{"compound": "Zn3S2Se", "space_group": "P3m1", "method": "PET-OMAD-S+D3(BJ) (machine-learned potential)", "mean atomic volume [Å³/atom]": 19.6}
{"compound": "MgZn3S2Se2", "space_group": "Cmm2", "method": "r2SCAN", "static relative permittivity": 8.4}
{"compound": "Ca2Pt2Cd", "space_group": "C2/m", "method": "r2SCAN+SOC", "density of electronic states g(E) within roughly 0.4 eV on either side of the Fermi level [states/eV per atom]": 0.387}
{"compound": "Ba2SrBr6", "space_group": "P-62m", "method": "PET-MAD-S 1.6 (machine-learned potential)", "bulk elastic modulus [GPa]": 32}
{"compound": "Mg2Pb2PAs3", "space_group": "C2", "method": "HSE06", "average electron effective mass [m₀]": 0.06}
{"compound": "CsCdBi", "space_group": "P4/nmm", "system": "sheared by +3.6% between the [100] and [001] axes", "method": "HSE06", "calculated band gap [eV]": 0.00}
{"compound": "TiAg", "space_group": "Pm-3m", "method": "AM05+SOC", "net spin moment [μ_B/atom]": 0.47}
{"compound": "RbNaSc2S4", "space_group": "P-6m2", "method": "r2SCAN", "remark": "without LO-TO splitting", "highest phonon wavenumber at q = 0 (without LO–TO splitting) [cm⁻¹]": 378}
{"compound": "Mg2Sb2S4BrCl", "space_group": "Cm", "method": "PBEsol", "static relative permittivity": 23.0}
{"compound": "AgBi2PO6", "space_group": "P2/m", "method": "PBEsol", "remark": "doubtful: the gap is so narrow that the bands may be inverted", "average electron effective mass [m₀]": 0.79}
{"compound": "TiAuInGa", "space_group": "Pmmm", "method": "SOGGA11", "density of electronic states g(E) within roughly 0.4 eV on either side of the Fermi level [states/eV per atom]": 0.545, "highest phonon frequency at q = 0 for the cell used in the calculation [cm⁻¹]": 226.5}
{"compound": "SiSTe", "space_group": "R-3m", "system": "+1.5% biaxial strain parallel to (0001)", "method": "r2SCAN+D3(BJ)", "frequency of the lowest Γ-point optical mode (negative values denote imaginary frequencies) [cm⁻¹]": 24.30}
{"compound": "WMo3Se4Te4", "space_group": "P3m1", "system": "+2.25% shear strain between [1-100] and [11-20]", "method": "SevenNet-l3i5+D3(BJ) (machine-learned potential)", "remark": "without LO-TO splitting", "highest phonon wavenumber at q = 0 (without LO–TO splitting) [cm⁻¹]": 327}
{"compound": "V2Mn3Si", "space_group": "R-3m", "method": "PBEsol", "formation enthalpy [eV/atom]": -0.33}
{"compound": "NaCd2InSe2S2", "space_group": "Fmm2", "method": "LDA", "hole eff. mass (directional harmonic avg.) [m₀]": 0.341, "enthalpy of mixing ΔH_mix from the I-42m end members NaCd2InS4 and NaCd2InSe4 [meV/atom]": 2.270}
{"compound": "GaAlP2", "space_group": "P-4m2", "system": "+1% biaxial strain parallel to (001)", "method": "PBEsol", "mean atomic volume [Å³/atom]": 20.5}
{"compound": "Ga5PAs3Sb", "space_group": "R3m", "method": "HSE06", "formation enthalpy [eV/atom]": -0.39}
{"compound": "AsSeCl", "space_group": "C2/m", "method": "rVV10", "average electron effective mass [m₀]": 0.30}
{"compound": "Al4Si", "space_group": "I4/m", "method": "PBEsol", "basal-plane resistivity due to electron-phonon scattering at room temperature [uOhm cm]": 5.609, "c-axis resistivity due to electron-phonon scattering at room temperature [uOhm cm]": 5.350, "λ_ep": 0.726, "electronic mean free path ℓ at room temperature [nm]": 10.19}
{"compound": "YSF", "space_group": "Pnma", "experiment": "YSF (P63/mmc): volume = 19.75 Å³/atom (diffraction)", "method": "r2SCAN", "mean atomic volume [Å³/atom]": 20.5}
{"compound": "SrRu2O6", "space_group": "P-31m", "experiment": "a = 5.206, c = 5.235 Å (295 K, powder diffraction)", "method": "r2SCAN", "cell parameter a [angstrom]": 5.258, "lattice parameter c [angstrom]": 5.107, "ρ_calc [g/cc]": 5.239, "mean nearest-neighbour (NN) spacing [angstrom]": 1.996, "min. O–1NN distance [angstrom]": 1.929, "longest O–X distance (X = first-shell neighbor) [angstrom]": 1.929}
{"compound": "CsSnFBr2", "space_group": "P21/m", "system": "at 1.5 GPa", "method": "MACE-MPA-0 (machine-learned potential)", "mean atomic volume [Å³/atom]": 30.5}
{"compound": "CuAg3Br4", "space_group": "P-43m", "method": "PBEsol", "calculated band gap [eV]": 0.48}
{"compound": "CaO", "space_group": "Cmcm", "experiment": "CaO (NaCl type, Fm-3m): static permittivity = 12", "method": "PBEsol", "static relative permittivity": 12.0}
{"compound": "Rh4Ni", "space_group": "I4/m", "method": "r2SCAN", "formation enthalpy [eV/atom]": 0.04}
{"compound": "In3Al2N3As2", "space_group": "R3m", "system": "at 1.5 GPa", "method": "PET-OMat-S (machine-learned potential)", "mean atomic volume [Å³/atom]": 18.1}
{"compound": "Li3YSb2", "space_group": "P-3m1", "method": "MS2", "mean atomic volume [Å³/atom]": 20.8}
{"compound": "Cd2Br3Cl3", "space_group": "C2", "system": "pressurized to 1 GPa", "method": "r2SCAN", "mean atomic volume [Å³/atom]": 29.2}
{"compound": "In4AlAs5", "space_group": "R3m", "method": "PET-OMAD-S (machine-learned potential)", "elastic stiffness c44 [GPa]": 22.49, "VRH Poisson's ratio": 0.295, "empirically estimated Vickers hardness [GPa]": 3.932, "longitudinal sound speed in the polycrystalline material [km/s]": 4.126, "v_t (polycrystal) [km/s]": 2.224, "θ_D from elastic constants [K]": 245.9}
{"compound": "Y2GaTe", "space_group": "R-3m", "method": "r2SCAN", "product of resistivity and electron mean free path in the ab plane [10⁻¹⁶ Ω m²]": 18.06, "ρλ along the c-axis [10⁻¹⁶ Ω m²]": 71.59}
{"compound": "Zr2NbSb", "space_group": "Ama2", "method": "LAK", "density of electronic states g(E) within roughly 0.2 eV on either side of the Fermi level [states/eV per atom]": 1.155}
{"compound": "AuZnGe", "space_group": "F-43m", "method": "rev-vdW-DF2", "density of electronic states g(E) within roughly 0.2 eV on either side of the Fermi level [states/eV per atom]": 0.312, "average band velocity magnitude at E_F [10⁵ m/s]": 10.02}